Calculated properties

trigonal MnFeNi [P3m1], under +3.6% shear between [0001] and [1-100] by vdW-DF-cx → average DOS within approximately ±0.2 eV of the Fermi level 1.316 states/eV per atom, average v_F 2.738 10⁵ m/s
monoclinic GaAl2N3 [Cm], Cm-type order, 50% pairs of dissimilar atoms by PBE → E_form -1.06 eV/atom
trigonal InGaPAs [P3m1], (0001) in-plane biaxial strain of +2% by PBE → out-of-plane strain ε_⊥ for the (0001) orientation -0.839 %
orthorhombic ZrNbSi4 [F222] by PET-OMat-S (machine-learned potential) → E_form -0.53 eV/atom
Sn2Pb3Si3 [P3m1] by RPBE → average volume per atom 33.3 Å³ per atom
orthorhombic TiCoPtCu [Pmmm] by EAM (force field) (remark: doubtful: it relaxed to a cell whose proportions differ from the given one's by over 8%; without LO-TO splitting) → maximum zone-center phonon frequency (no LO-TO splitting) 301 1/cm
Ti2W5 [Fmmm] by PBEsol → average volume per atom 15.7 Å³ per atom
rhombohedral In6AlP7 [R3m] by PET-MAD-S 1.6 (machine-learned potential) → lowest zone-center optical phonon frequency (negative if imaginary) 31.11 1/cm
In2SeS, 2D form by PBE (remark: doubtful) → E_vac − E_VBM 6.42 eV
rhombohedral Sc2CO [R-3m], (0001) in-plane biaxial strain of -0.8% by MACE-MPA-0 (machine-learned potential) → average volume per atom 12.0 Å³ per atom
epsilon-iron monosilicide, +2.4% uniaxial strain parallel to [001] by PBE → total energy per atom referenced to zero strain 5.681 meV/atom, uniaxial stress σ (positive in tension) 6.819 GPa
MoGe2 [Pnma], -3% biaxial strain in the (001) plane by SevenNet-0 (machine-learned potential) → total energy per atom referenced to zero strain 22.41 meV/atom, mean in-plane stress σ_∥ (positive = tensile) -7.322 GPa
trigonal ZrPtS2Se2 [P3m1] by PBE (remark: doubtful: it includes the strain energy of another functional's geometry) → E_form -0.99 eV/atom
tetragonal HfTiZr2O8 [I-42m] by PBEsol → low-frequency dielectric constant 39.5
CdGeN2 [P21/c] by PBE → average volume per atom 14.4 Å³ per atom
tetragonal AuBiO2 [P4mm] by MACE-MPA-0 (machine-learned potential) (remark: doubtful: it relaxed to a cell whose proportions differ from the given one's by over 8%) → lowest zone-center optical phonon frequency (negative if imaginary) 59.77 1/cm
orthorhombic Eu2MgO3 [Immm] by MACE-MPA-0 (machine-learned potential) → lowest zone-center optical phonon frequency (negative if imaginary) -168.6 1/cm
cubic dipotassium sodium hexafluoroaluminate [Fm-3m], (111) in-plane biaxial strain of -0.75% by PBE (remark: doubtful) → hole eff. mass (directional harmonic avg.) 3.905 m_e
clausthalite (lead selenide), R3m symmetry prior to optimization by HSEsol → theoretical band-gap energy 0.67 eV [lab value: band gap = 0.26 eV (halite, 298 K)]
orthorhombic HfZr2GeO8 [C222] by HSE06 → theoretical E_g^dir 5.394 eV
rhombohedral Sc2AlBiO6 [R3], R3-type order, 88% pairs of dissimilar atoms by PBE (remark: doubtful: it includes the strain energy of another functional's geometry) → E_form -2.71 eV/atom
Hf3Zr3N4O6 [Cm] by PBEsol → average volume per atom 13.9 Å³ per atom
tetragonal TaMoN [P4/nmm], (110) in-plane biaxial strain of -2.25% by r2SCAN → theoretical band-gap energy 0.00 eV
scandium chloride, 2D form by WC → E_vac − E_VBM 8.13 eV
L12 Ni3Pt [Pm-3m] by PBE → average DOS within approximately ±0.2 eV of the Fermi level 1.583 states/eV per atom, average v_F 2.604 10⁵ m/s, spin polarization around the Fermi energy -62.23 %, largest atomic spin magnetic moment 0.712 μB
cubic Ni20Zn3B6 [Fm-3m] by PBE → E_form -0.28 eV/atom
monoclinic Cd3Zn3S5Se [Cm], (001) in-plane biaxial strain of +1% by GLLB-SC → theoretical E_g^dir 2.559 eV
NbSe2, sheet, +1.2% biaxial strain in its plane by r2SCAN → work function φ 5.75 eV
cubic Rb4ZrSe4 [P-43m], (110) in-plane biaxial strain of +2% by PBE (remark: doubtful) → hole eff. mass (directional harmonic avg.) 3.817 m_e
anatase titanium dioxide by vdW-DF-cx → ΔE (vs. P21/c phase) 11.34 meV/atom
trigonal GaYAs2 [P3m1] by MACE-MPA-0 (machine-learned potential) → E_form -0.57 eV/atom
B1 titanium carbide by PBE → elastic modulus C44 169.9 GPa, VRH Poisson's ratio 0.210, longitudinal wave velocity of the polycrystalline aggregate 10.02 km/s, transverse elastic wave velocity in the polycrystal 6.072 km/s, θ_D from elastic constants 921.9 K [lab value: C44 = 180.9 GPa (single crystal, 298 K), Poisson's ratio = 0.17 (sound velocity), longitudinal speed of sound = 10.09 km/s (ceramic, 96% dense, pulse-echo ultrasonic), transverse speed of sound = 6.1 km/s (ceramic, 96% dense, pulse-echo ultrasonic), Debye temperature = 845 K (calorimetric, per gram-atom of alloy, low-temperature heat capacity)]